DFT results

r²SCAN run on L12 SnPd₃, Mo substituting for Pd (MoPd), 1 in 24 finished: a = 4.011 Å, mean distance between the dopant and its 12 nearest neighbours = 2.842 Å, change in cell volume per atom = 0.665 %
r²SCAN run on In6Al5GeP10Sb2 (P3m1), middle pair finished: electronic DOS in a window of about ±0.4 eV centered on the Fermi energy = 0.111 states/eV per atom
r²SCAN+rVV10 run on intermetallic Pd₆NiCu (P4/mmm, No. 123), Al substituting for Ni (AlNi), 1 in 4 finished: electronic DOS in a window of about ±0.4 eV centered on the Fermi energy = 1.034 states/eV per atom, DOS spin polarization near E_F = -28.33 %, total spin magnetic moment of the cell = 6.927 Bohr magnetons, maximum local spin moment = 1.054 Bohr magnetons
GGA-PBEsol run on RaCoN3 (C2/m), (010) surface, 8.9 Å film finished: electron work function = 2.68 eV
r²SCAN run on intermetallic La₂Ga₂Sn (P4/mbm, No. 127), Si substituting for Ga (SiGa), 1 in 12 finished: a = 7.496 Å, cell length c = 4.684 Å, ⟨d_NN⟩ at the dopant site = 2.484 Å, change in cell volume per atom = -0.372 %
HSE run on strontium tin oxide SrSnO₃ (Imma, No. 74) finished: computed width of the largest electronic gap close to E_F = 3.530 eV, computed gap between the highest occupied and lowest unoccupied levels = 3.530 eV; vs measured: SrSnO3 (Pnma): band gap = 3.88 eV (powder, optical absorption edge)
optB88-vdW run on cesium sodium scandium hydride Cs₂NaScH₆, (110) surface slab, about 9 Å thick, with Br for the outermost H finished: electron affinity (EA) = 3.86 eV
PET-OMat-S (machine-learned potential) run on intermetallic TaNbPd₆ (P-6m2, No. 187) finished: V/N = 15.6 Å³/atom
HSE run on CuSr₂Si₂O₇ (P-42₁m, No. 113), K substituting for Sr (KSr), 1 in 8 (remark: doubtful) finished: computed width of the largest electronic gap close to E_F = 2.055 eV
PBEsol+D3(BJ) run on barium bismuth oxide BaBi₂O₄ (R-3m, No. 166) finished: hole effective mass m_h* harmonically averaged over directions = 1.314 mₑ
HSE run on rubidium zinc indium arsenide RbZnInAs₂ (C2/m, No. 12), (100) surface, 13.5 Å film finished: average distance from each atom to its closest neighbor = 2.777 Å, distance between the top and bottom atomic planes of the slab = 11.77 Å, shortest interatomic distance = 2.576 Å
PET-OMAD-S (machine-learned potential) run on indium gallium telluride InGa₂Te₄ (I-4, No. 82), neutral vacancy on the Ga sublattice (VGa), 35-atom cell, from the pure elements finished: formation energy E_f = -1.36 eV
DD-PBE0 run on TiHfGe₂O₈ (Cm, No. 8), neutral vacancy on the Ge sublattice (VGe) (site 1 of 2), 36-atom cell finished: computed width of the largest electronic gap close to E_F = 2.842 eV, computed gap between the highest occupied and lowest unoccupied levels = 2.842 eV, total spin magnetic moment of the cell = 4 Bohr magnetons, maximum local spin moment = 1.490 Bohr magnetons
r²SCAN run on (11-20) intermetallic SrMgPd₄Sn₂ surface (R-3m, No. 166), 9.0 Å film (remark: doubtful) finished: electronic DOS in a window of about ±0.2 eV centered on the Fermi energy = 0.440 states/eV per atom
v2-sregTM run on intermetallic YTi₂Pd₉ (P4/mmm, No. 123), neutral Y-on-Pd antisite defect (YPd) (site 3 of 4), 24-atom cell finished: electronic DOS in a window of about ±0.4 eV centered on the Fermi energy = 0.468 states/eV per atom
HISS run on cadmium mercury zinc selenide CdHgZnSe₃ (Cm, No. 8), (010) surface, 10.5 Å film finished: computed direct band gap = 2.184 eV
r²SCAN run on (001) Nb₂O₂F₃ surface (C2/c, No. 15), 13.4 Å film finished: specific surface energy = 1.05 J/m²
GGA-PBEsol run on Pt₁₀Mn₂AsP (I4/mmm, No. 139) finished: V/N = 15.1 Å³/atom
GGA-PBEsol run on (101) intermetallic TaCo₈ surface (I4/mmm, No. 139), 9.6 Å film finished: specific surface energy = 3.01 J/m²
optPBE-vdW run on scandium iron silicide ScFeSi (P4/nmm, No. 129) finished: electronic DOS in a window of about ±0.4 eV centered on the Fermi energy = 0.778 states/eV per atom
HISS run on Ta3WMn2, (101) film, about 12 Å thick ({310} on the underlying cubic axes), with Cr for the outermost Mn finished: electronic DOS in a window of about ±0.2 eV centered on the Fermi energy = 0.349 states/eV per atom, DOS spin polarization near E_F = 26.32 %, maximum local spin moment = 3.589 Bohr magnetons
r²SCAN run on Pb₄SSe₂Te (Cmmm, No. 65), neutral O interstitial (Oᵢ), 32-atom cell finished: computed width of the largest electronic gap close to E_F = 0.605 eV, computed gap between the highest occupied and lowest unoccupied levels = 0.605 eV
LDA+SOC run on PbSnSSe (P2/m), neutral Se vacancy, 32-atom cell, from the pure elements (remark: doubtful: it includes the strain energy of another functional's geometry) finished: formation energy E_f = 2.11 eV
HSE06+D3(BJ) run on ZrHf₂S₄Se₂ (P1, No. 1), Sb substituting for Zr (SbZr), 1 in 4 finished: substitution energy E_sub = 5.04 eV
r²SCAN run on intermetallic MgZrRhCu (F-43m, No. 216) finished: electronic DOS in a window of about ±0.4 eV centered on the Fermi energy = 0.667 states/eV per atom
HSE run on beryllium cadmium sulfide BeCd₃S₄ (P-43m, No. 215), Te substituting for S (TeS), 1 in 16 (remark: doubtful: it includes the strain energy of another functional's geometry) finished: substitution energy E_sub = 0.85 eV
HISS run on (010) VTi₃C₂N₂ surface (Cm, No. 8), 7.4 Å film finished: electronic DOS in a window of about ±0.2 eV centered on the Fermi energy = 0.271 states/eV per atom
r²SCAN+rVV10 run on Mo12PtAg2Al (P2/m), neutral Mo-on-Ag antisite (site 2 of 2), 32-atom cell finished: electronic DOS in a window of about ±0.4 eV centered on the Fermi energy = 0.739 states/eV per atom
r²SCAN run on intermetallic WCr₃, (110) surface slab, about 8 Å thick, with Fe for the outermost Cr (remark: doubtful) finished: electronic DOS in a window of about ±0.2 eV centered on the Fermi energy = 0.497 states/eV per atom, DOS spin polarization near E_F = -25.67 %, maximum local spin moment = 3.078 Bohr magnetons
HSE run on Si₅C₇ (Pm, No. 6), neutral vacancy on the C sublattice (VC) (site 6 of 7), 24-atom cell finished: computed width of the largest electronic gap close to E_F = 0.413 eV, computed gap between the highest occupied and lowest unoccupied levels = 0.413 eV
HSE12s run on Ba2Sr3InGa5 (P-6m2), neutral Ba vacancy, 33-atom cell finished: electronic DOS in a window of about ±0.4 eV centered on the Fermi energy = 0.580 states/eV per atom
rVV10 run on Tl₃BS₃ (P2₁/m, No. 11) finished: a = 5.483 Å, b = 9.917 Å, cell length c = 6.701 Å